Direct gap: calculated and measured

rutile (TiO2). Calculations give 3.25 eV with GW (G0W0 from LDA), 3.63 eV with GW (G0W0 from HSE06), 4.08 eV with PBE0, 3.38 eV with GW (G0W0 from r²SCAN) and 3.38 eV with HSE. Experiment gives 3.2 eV (smallest direct gap, rutile).

Se (P3121). Calculations give 0.72 eV with r²SCAN, 0.73 eV with vdW-DF2, 1.14 eV with HSE, 0.41 eV with GGA-PBEsol and 0.39 eV with LDA. Measurements give 1.95 eV (smallest direct gap, at an unstated temperature).

B1 BaSe. Calculations give 2.59 eV with r²SCAN, 2.03 eV with GGA-PBEsol, 3.04 eV with HSE, 3.12 eV with GW (G0W0 from LDA) and 3.80 eV with GW (G0W0 from r²SCAN). Measurements give 3.66 eV (smallest direct gap, NaCl type, single crystal, 2 K, direct gap at X point).

half-Heusler TiIrSb (F-43m). Calculations give 2.24 eV with GW (G0W0 from PBE), 1.88 eV with mBJ, 1.73 eV with GGA-PBEsol, 1.95 eV with r²SCAN and 2.56 eV with HSE. In the lab it is 2.4 eV (smallest direct gap, powder, diffuse reflectance).

diamond cubic Si (Fd-3m). Calculations give 2.54 eV with LDA, 3.32 eV with HSE, 3.17 eV with GW (G0W0 from PBEsol), 2.75 eV with r²SCAN and 3.29 eV with GW (G0W0 from r²SCAN). Experiment gives 3.4 eV (smallest direct gap, 300 K), 3.34 eV (smallest direct gap, at zone centre), 3.37 eV (smallest direct gap, 298 K) and 3.35 eV (smallest direct gap, diamond, 0 K, at zone centre).

rock-salt CaO (Fm-3m). Calculations give 6.23 eV with GW (G0W0 from PBEsol), 4.58 eV with r²SCAN, 6.34 eV with GW (G0W0 from PBE), 5.57 eV with mBJ and 3.84 eV with LDA. Experiment gives 6.88 eV (smallest direct gap, NaCl type, single crystal, 2 K, direct gap at X point) and 7.08 eV (smallest direct gap, assigned to Γ though others put the least direct gap at X, at an unstated temperature).

CuScS2 (P3m1). Calculations give 1.49 eV with GGA-PBEsol, 1.44 eV with LDA, 2.57 eV with GW (G0W0 from PBE), 1.74 eV with r²SCAN and 1.51 eV with GGA-PBE. In the lab it is 2.3 eV (smallest direct gap, optical absorption).

TlSe (I4/mcm). Calculations give 0.91 eV with HSE06+D3 and 0.69 eV with GGA-PBE. Measurements give 1.05 eV (smallest direct gap, along c, polarised optical measurement) and 0.99 eV (smallest direct gap, in the basal plane, polarised optical measurement).

rock-salt PbTe (Fm-3m). Calculations give 0.80 eV with GGA-PBE, 0.97 eV with GW (G0W0 from PBEsol), 1.62 eV with PBE0, 1.09 eV with mBJ and 1.03 eV with GW (G0W0 from PBE). Measurements give 0.32 eV (smallest direct gap, rocksalt, 300 K).

2H ε-GaSe. Calculations give 2.31 eV with PBE0, 1.84 eV with HSE, 1.59 eV with GW (G0W0 from PBEsol), 2.18 eV with GW (G0W0 from r²SCAN) and 0.79 eV with GGA-PBE. Measurements give 2.02 eV (smallest direct gap, 2H epsilon layered hexagonal, 300 K, optical absorption) and 2.13 eV (smallest direct gap, 10 K, quoted from Cingolani 1988).

IrSi3As3 (Cm). Calculations give 2.06 eV with HSE and 1.69 eV with r²SCAN. Experiment gives 1.55 eV (smallest direct gap, powder, diffuse reflectance).

Na2PdC2 (P-3m1). Calculations give 0.76 eV with LDA, 1.09 eV with r²SCAN, 1.72 eV with HSE, 1.03 eV with BLYP and 0.91 eV with GGA-PBE. In the lab it is 2.09 eV (smallest direct gap, powder, diffuse reflectance).

pyrochlore Cd2Os2O7. Calculations give 0.49 eV with r²SCAN and 1.66 eV with HSE. Measurements give 0.16 eV (smallest direct gap, pyrochlore, 0 K, optical conductivity) and 0.15 eV (smallest direct gap, cubic pyrochlore, single crystal, optical conductivity).

chalcopyrite ZnGeP2 (I-42d). Calculations give 1.20 eV with LDA, 2.04 eV with HSE, 2.00 eV with GW (G0W0 from r²SCAN), 1.18 eV with GGA-PBE and 1.63 eV with r²SCAN. Measurements give 2.37 eV (smallest direct gap, chalcopyrite, 300 K, A transition, pseudodirect material), 2.39 eV (smallest direct gap, 300 K, reflectance spectra) and 2.34 eV (smallest direct gap, chalcopyrite, 298 K, at Gamma).

rock-salt AgF (Fm-3m). Calculations give 3.37 eV with mBJ, on the r²SCAN structure, 3.11 eV with PBEsol-1/2, on the r²SCAN structure, 3.81 eV with PBE0, 2.91 eV with HSE06 with spin-orbit coupling, on the r²SCAN structure and 3.05 eV with HSE. Experiment gives 4.63 eV (smallest direct gap, single crystal, direct transition at zone centre).

tetragonal TlSe (I4/mcm). Calculations give 0.81 eV with r²SCAN+rVV10, 1.89 eV with PBE0, 1.23 eV with HSE, 1.24 eV with HISS, on the r²SCAN+rVV10 structure and 0.72 eV with GGA-PBE. In the lab it is 0.99 eV (smallest direct gap, in the basal plane, polarised optical measurement) and 1.05 eV (smallest direct gap, along c, polarised optical measurement).